Simulation summary

With SevenNet-0 (machine-learned potential), we obtain for GaAl6Sb4As3 (space group R3m) a volume of 27.1 Å³/atom.
Calculations on SrRu2GeAs (space group I4mm) with HSE06 yield a volume of 19.0 Å³/atom.
With TM, we obtain for ScWO4 (space group Cmmm) a volume of 11.8 Å³/atom.
Calculations on In2OTe2 (space group I41md) with r²SCAN+D3(BJ) yield a volume of 39.1 Å³/atom.
Calculations on PbSe2 (space group I4/mcm) with HSE06 yield a volume of 27.1 Å³/atom.
Experiment gives NiSi (Pnma) a volume of 12.10 Å³/atom (diffraction). With MACE-MPA-0 (machine-learned potential), we obtain for NiSi (space group Immm) (remark: doubtful: it relaxed to a cell whose proportions differ from the given one's by over 8%) a volume of 12.4 Å³/atom.
Calculations on Ti3Ru3IrRh2Al3 (space group Imm2) with PBEsol yield a volume of 13.7 Å³/atom.
Calculations on ZrSiC2 (space group P3m1) (+2.4% biaxial strain in the (0001) plane) with r2SCAN yield a volume of 13.7 Å³/atom.
With r²SCAN+SOC, we obtain for Ca2RuGaN (space group P4/mmm) a volume of 18.7 Å³/atom.
With optB86b-vdW, we obtain for Sc2Ti2SiGe (space group Imma) a volume of 18.1 Å³/atom.
Calculations on Bi3SbSe6 (space group R3m) with r²SCAN+D3(BJ) yield a volume of 28.5 Å³/atom.
With SevenNet-0 (machine-learned potential), we obtain for LaScAu2O6 (space group P2/m) a volume of 14.9 Å³/atom.
Calculations on AlBAs2 (space group P-4m2) with LDA yield a volume of 17.7 Å³/atom.
With AM05, we obtain for SrCa2PbTe2Se2 (space group P2/m) a volume of 30.8 Å³/atom.
With PBEsol, we obtain for Zr4CN (space group Cmmm) (-2% (010) biaxial strain) a volume of 15.7 Å³/atom.
Calculations on LaZrZn2Sb2 (space group P-3m1) with SevenNet-0 (machine-learned potential) yield a volume of 24.3 Å³/atom.
With r²SCAN+D3(BJ), we obtain for SiSSe (space group Ima2) (at 4 GPa) a volume of 22.1 Å³/atom.
Experiment gives GaP (F-43m) a volume of 20.24 Å³/atom (diffraction). Calculations on wurtzite GaP with PBEsol+D3 yield a volume of 20.3 Å³/atom.
With r2SCAN, we obtain for HfSiC2 (space group Pmc21) (-1.2% (001) biaxial strain) a volume of 12.5 Å³/atom.
With PET-MAD-S 1.6 (machine-learned potential), we obtain for Ta2AlC MAX phase (space group P63/mmc) a volume of 14.3 Å³/atom.
Measurements on TaS2 (Fmm2) find a volume of 35.06 Å³/atom (diffraction). With rVV10, we obtain for 1T-TaS2 (space group P-3m1) a volume of 19.9 Å³/atom.
With PBEsol, we obtain for Hf2CuNi (space group Amm2) a volume of 16.1 Å³/atom.
Calculations on InAl2P2Sb (space group P3m1) (+3.6% biaxial strain in the (0001) plane) with PET-OMAD-S (machine-learned potential) yield a volume of 25.6 Å³/atom.
Calculations on La2CuSi3 (space group P-6m2) with PBEsol yield a volume of 20.7 Å³/atom.
Calculations on LiVCoAl (space group F-43m) (+2.4% (001) biaxial strain) with HSE06 yield a volume of 11.9 Å³/atom.
Calculations on MgCuP (space group F-43m) with r2SCAN yield a volume of 16.2 Å³/atom.
With HSE06, we obtain for Na2LaBiSe4 (space group P2/m) a volume of 27.8 Å³/atom.
Measurements on Rb2GeF6 (P63mc) find a volume of 16.35 Å³/atom (diffraction). Calculations on cubic Rb2GeF6 with PBEsol yield a volume of 17.2 Å³/atom.
With HSE06, we obtain for V6PtAl (space group Pm-3) a volume of 13.4 Å³/atom.
Calculations on Sc2Si3 (space group Imm2) with rSCAN yield a volume of 18.1 Å³/atom.
Calculations on ordered PbZnS0.5Se1.5 (space group R3m) with r2SCAN yield a volume of 28.5 Å³/atom.
With MACE-MPA-0 (machine-learned potential), we obtain for ScZr3O (space group Pm-3m) a volume of 18.8 Å³/atom.